Simulation summary

Task: estimate the SOGGA result for Ta2Ti2GeSi [P4mm].
Answer: volume 15 Å³/atom

Q: What does GGA-PBEsol give for EuIrCuZn [R3m]?
A: The volume is 19 Å³/atom.

Task: estimate the GGA-PBEsol result for HfTaZn2 [P4/mmm].
Answer: volume 16 Å³/atom

Q: What does HSE06 hybrid DFT give for Rb2I2BrCl [Cm]?
A: The volume is 45 Å³/atom.

Q: What does MACE-MPA-0+D3(BJ) (machine-learned potential) give for Cu₈Se₃O [F-43m]?
A: The volume is 20 Å³/atom.

Q: What does PET-MAD-S 1.6+D3(BJ) (machine-learned potential) give for Hg3ZnSeTe3 [Pmm2]?
A: The volume is 32 Å³/atom.

Task: estimate the HSE03 result for HfSn3Zr4N2 [Fmmm].
Answer: volume 19 Å³/atom

Q: What does HSE06 hybrid DFT give for NiGaO₃ [P6₃/mmc]?
A: The volume is 10 Å³/atom.

Q: What does r2SCAN meta-GGA give for Pd4Zn3Al [I4/mmm]?
A: The volume is 14 Å³/atom.

Task: estimate the DFT-LDA result for α-ditantalum carbide [P-3m1].
Answer: volume 13 Å³/atom
Measurements on it find a volume of 13.77 Å³/atom (293 K, diffraction).

Task: estimate the DFT-LDA result for Ca4Ni [Pm-3m].
Answer: volume 31 Å³/atom

Q: What does r2SCAN meta-GGA give for Ba₂Sr₂Zn₄Si₃Ge [I4mm]?
A: The volume is 25 Å³/atom.

Q: What does GGA-PBEsol give for TlScF6 [R-3] (remark: doubtful: two programs disagree under PBEsol)?
A: The volume is 16 Å³/atom.

Task: estimate the HSE06 hybrid DFT result for CdHgZn₂Se₄ [P-42m].
Answer: volume 26 Å³/atom

Q: What does PET-OMat-S+D3(BJ) (machine-learned potential) give for Ga₅AlAs₆ [P31m]?
A: The volume is 23 Å³/atom.

Q: What does r2SCAN meta-GGA give for InGa₃AlSb₅ [R3m] (+1% equibiaxial strain in (0001))?
A: The volume is 31 Å³/atom.

Q: What does HSE03+SOC give for Mo₄IrPt₃ [Amm2]?
A: The volume is 15 Å³/atom.

Q: What does GGA-PBEsol give for Ba₂SnPbO₆ [C2/m] (uniaxially strained by +2% along [100])?
A: The volume is 15 Å³/atom.

Q: What does HSEsol give for Sn5Ge4Si3 [Cm]?
A: The volume is 26 Å³/atom.

Task: estimate the revTPSS result for Cd3SSeTe [Imm2].
Answer: volume 30 Å³/atom

Q: What does rSCAN give for SrZrO₂Te [P4mm]?
A: The volume is 21 Å³/atom.

Task: estimate the SevenNet-l3i5 (machine-learned potential) result for Cs₂KAsF₆ [Fm-3m].
Answer: volume 21 Å³/atom

Task: estimate the GGA-PBEsol result for SrIrRhO₆ [P312].
Answer: volume 14 Å³/atom

Q: What does r2SCAN meta-GGA give for Pd5Ge7 [I4mm]?
A: The volume is 17 Å³/atom.